Computed values

formula	space group	case	theory	remark	result	expt.
monoclinic SnGe3Si2N8	No. 6	neutral interstitial silicon, pure-element reservoirs, 28-atom supercell	GGA-PBE	doubtful: it includes the strain energy of another functional's geometry	ΔE_f 2.7 eV	-
orthorhombic antimony telluride (Sb2Te3)	No. 62	-	PBE+D3(BJ)	doubtful	calculated band gap 0.3 eV	Sb2Te3 (phase not stated): band gap = 0.3 eV (thermal gap, slowly crystallized samples; zero gap also reported)
orthorhombic LaSO	No. 64	(110) surface, film 8.0 angstroms in thickness	LDA	-	electron affinity (EA) 1.9 eV	-
triclinic Ta3Nb3P2N4	No. 1	-	GGA-PBE	-	alloy formation enthalpy from the C2 parent compounds TaNbP2 and TaNbN2 289.0 meV per atom	-
cubic SrBi3	No. 221	(111) surface, film 14.4 angstroms in thickness	vdW-DF-cx	-	surface energy σ 0.6 J/m^2	-
KAg3Se2	C2/m	(100) surface, 7.5 Å film	GGA-PBE	-	surface energy σ 0.3 J/m^2	-
orthorhombic WMo2	No. 69	(001) surface, film 20.0 angstroms in thickness	optB88-vdW	-	work function 4.8 eV	-
3R-WS2	R3m	As substituting for S (site 1 of 2), 1 in 24	r2SCAN+D3(BJ)	-	calculated largest energy gap near the Fermi level 1.005 eV; calculated HOMO-LUMO gap 0.000 eV	undoped WS2 (3R, R3m): optical gap = 2.07 eV
β-TaNO	P21/c	(001) surface, 7.7 Å film	PBE0@PBE	-	electron affinity (EA) 4.2 eV	-
trigonal TiSeTe	No. 156	-	PBE+D3(BJ)	-	calculated band gap 0.0 eV	-
tetragonal ordered Sn0.25Ge0.625Si0.125	No. 82	boron on the silicon site, 1 of 4 replaced	PET-OMat-S (machine-learned potential)	-	substitution energy E_sub 0.8 eV	-
orthorhombic ordered In0.75Ga0.25P	No. 38	-	HSE06@PBE	-	calculated largest energy gap near the Fermi level 1.234 eV; calculated HOMO-LUMO gap 1.234 eV	In0.75Ga0.25P (P63mc): band gap = 1.6 eV (nanostructure, 10 K, photoluminescence assigned to band-to-band emission)
orthorhombic CoNiGe2	No. 26	(010) surface, film 17.9 angstroms in thickness	LDA	-	surface energy σ 2.3 J/m^2	-
rhombohedral ZrNb3C4	No. 166	neutral interstitial carbon, pure-element reservoirs, 32-atom supercell	GGA-PBE	-	ΔE_f 4.2 eV	-
orthorhombic AgCu5Sn2	No. 25	-	GGA-PBEsol	-	density of states within about 0.4 eV of the Fermi energy 0.254 states/eV per atom	-
tetragonal ordered Cs0.5Li0.5Br	No. 129	neutral vacancy on the bromine sublattice (6-fold site), simulation box of 32 atoms	HSE06@PBE	-	calculated largest energy gap near the Fermi level 3.800 eV; calculated HOMO-LUMO gap 0.560 eV; cell spin magnetic moment 1 μ_B; maximum local spin moment 0.023 μ_B	-